First-principles data

Compound  Space group  Case  Method  Remark  Result  observed
In3NPAs  P3m1  -  DFT-LDA  -  Debye temperature (elastic) 264.5 K  -
NaLiNb₂O₆  R3, rhombohedral  -  GW (G₀W₀@PBE)  -  computed bandgap energy 4.64 eV  -
Nb  Im-3m  -  LDA+SOC  -  near-Fermi-level density of states (DOS, window half-width ≈ 0.2 eV) 1.541 states/eV per atom; average Fermi velocity 5.511 10⁵ m/s  -
Nb₂TiVSe₈  C2/m, monoclinic  +1.5% biaxial strain parallel to (001)  DFT-LDA  -  magnetic moment per atom 0.14 μB per atom  -
Ca₄Co₆O₁₃  Fmm2, orthorhombic  -  DFT (r2SCAN)  -  magnetic moment per atom 0.00 μB per atom  -
SnGeSSe  -  ultrathin sheet  hybrid DFT (HSE06)  -  computed bandgap energy 1.39 eV  -
MnFe2PtB2  Cmm2  -  DFT (PBEsol)  -  crystal density 10.94 g/cm^3; avg. NN distance rNN 2.169 Å; unit-cell edge length a 4.359 Å; b-axis length 7.472 Å; cell parameter along the c axis 7.146 Å; average distance from the Pt site to its 15 nearest neighbors 2.604 Å  -
Sn₂GeSi₇  Cm, monoclinic  -2% biaxial strain parallel to (010)  HSE06@PBE  -  computed smallest direct gap 0.983 eV  -
Pb₂GaSbO₆  P4/mmm, tetragonal  -  AM05  -  volume 12.6 Å3/atom  -
MgGeO₂  Cmc2₁, orthorhombic  -  rev-vdW-DF2  -  orientationally averaged effective hole mass (harmonic average) 0.968 m0  -
BaTi₂SnO₆  P4/mmm, tetragonal  -  MACE-MPA-0+D3(BJ) (machine-learned potential)  -  modulus of rigidity (Hill average) 85.48 GPa; aggregate Young's modulus Y (VRH) 222.3 GPa; C11 324.0 GPa; C12 108.5 GPa; C13 123.1 GPa; C33 311.9 GPa  -
hcp Y  P6₃/mmc, hexagonal  at 4 GPa  DFT (r2SCAN)  -  volume 30.7 Å3/atom  Y (P63/mmc) at ambient pressure: volume 33.01 Å³/atom (diffraction)
SrPbTi2O6  Pmm2  -  DFT (PBEsol)  doubtful  orientationally averaged effective hole mass (harmonic average) 0.956 m0  -
In₄Se₃S  Pm3̄m, cubic  -  DFT-LDA  -  lowest zone-center optical phonon frequency (negative if imaginary) 36.82 cm-1  -
Na3V6N11  P4bm  +1.2% biaxial strain in the (100) plane  DFT (PBEsol)  -  volume 14.0 Å3/atom  -
Ba₂TiPbO₆  P4/mmm, tetragonal  -  DFT (PBEsol)  -  bulk modulus B 147 GPa  -